First-principles data

[r2SCAN+rVV10] Cu5O2(SeO3)2Cl2 (space group P-1, #2): volume = 13.8 Å³/atom; vs experimental value: Cu5O2(SeO3)2Cl2 (P21/c): volume 13.49 Å³/atom (diffraction)
[DFT (r2SCAN)] intermetallic NaLaPb (space group Pnma, #62): volume = 31.9 Å³/atom
[r2SCAN+U] Cr5F11 (chromium fluoride) (space group Amm2, #38): volume = 14.0 Å³/atom
[r2SCAN+rVV10] Ba5H2Se3F10 (space group P1): volume = 18.1 Å³/atom
[r2SCAN+U] MnSi2B2O8 (space group P321, #150): volume = 10.1 Å³/atom
[r2SCAN+U] VO(SO4) (space group Cc, #9): volume = 12.1 Å³/atom; vs experimental value: VO(SO4) (Pnma): volume 11.70 Å³/atom (292 K, diffraction)
[vdW-DF-cx] Ag2WSe4 (space group I-42m): volume = 25.9 Å³/atom
[r2SCAN+rVV10] NaIn5Se4S4 (space group F-43m, #216): volume = 25.2 Å³/atom
[r2SCAN+rVV10] PdSeS (space group Cc, #9): volume = 21.1 Å³/atom
[r2SCAN+rVV10] TiNi3P (space group P4/nmm): volume = 11.6 Å³/atom
[DFT (PBE)] Pb2HgCrO6 (space group P-1): volume = 18.7 Å³/atom; vs experimental value: volume 16.56 Å³/atom (293 K, diffraction)
[r2SCAN+rVV10] MoSCl (space group P21/m, #11): volume = 20.3 Å³/atom
[DFT (PBE)] RbAgSe (rubidium silver selenide) (space group P63/mmc, #194): volume = 31.0 Å³/atom
[DFT (r2SCAN)] TiCr2 (space group P6/mmm), no spin: volume = 13.0 Å³/atom; vs experimental value: TiCr2 (P63/mmc): volume 14.05 Å³/atom (diffraction)
[r2SCAN+rVV10] Na2Cr2CP2 (space group I4/mmm, #139): volume = 15.7 Å³/atom
[HSEsol] NaZnSb (space group P63/mmc): volume = 25.5 Å³/atom; vs experimental value: NaZnSb (P4/nmm): volume 24.61 Å³/atom (diffraction)
[DFT (r2SCAN)] BiF3 (bismuth fluoride) (space group Pnma, #62): volume = 13.9 Å³/atom; vs experimental value: BiF3 (Fm-3m): volume 12.09 Å³/atom (295 K, diffraction)
[DFT (r2SCAN)] intermetallic La2Ni7 (space group P63/mmc, #194): volume = 14.7 Å³/atom; vs experimental value: volume 15.12 Å³/atom (diffraction)
[r2SCAN+D4] (As4S4)(NH3)2 (space group P1, #1): volume = 17.5 Å³/atom
[hybrid DFT (HSE06)] AgAlCl4 (space group P-42c): volume = 32.3 Å³/atom
[DFT (r2SCAN)] NaBa2Fe3O7 (sodium barium iron oxide) (space group R3, #146): volume = 16.2 Å³/atom
[r2SCAN+rVV10] IrOF4 (space group C2/c): volume = 12.5 Å³/atom
[DFT (r2SCAN)] intermetallic HfMnPd2 (space group I4/mmm, #139): volume = 16.2 Å³/atom
[DFT (PBE)] K2NiPtF6 (potassium nickel platinum fluoride) (space group Fm-3m, #225): volume = 15.1 Å³/atom
[r2SCAN+U] Rb2Li3Mn3O8 (rubidium lithium manganese oxide) (space group F222, #22): volume = 19.1 Å³/atom
[DFT (r2SCAN)] LiBH4 (space group Pmn21, #31): volume = 8.5 Å³/atom
[DFT (r2SCAN)] intermetallic TiAl2 (space group P63/mmc, #194): volume = 15.8 Å³/atom; vs experimental value: TiAl2 (Cmmm): volume 16.09 Å³/atom (diffraction)
[DFT (r2SCAN)] Si5O7Cl6 (space group C2): volume = 24.6 Å³/atom
[r2SCAN+rVV10] K4TiMn2As4 (potassium titanium manganese arsenide) (space group I-42m, #121): volume = 26.9 Å³/atom
[DFT (r2SCAN)] FeTa3S6 (space group P6322): volume = 17.8 Å³/atom
[DFT (r2SCAN)] ordered Mg0.5Zn0.5Se (space group Pmc21, #26): volume = 24.5 Å³/atom
[DFT (r2SCAN)] Ta3S2 (tantalum sulfide) (space group Aem2, #39): volume = 18.3 Å³/atom; vs experimental value: volume 18.05 Å³/atom (diffraction)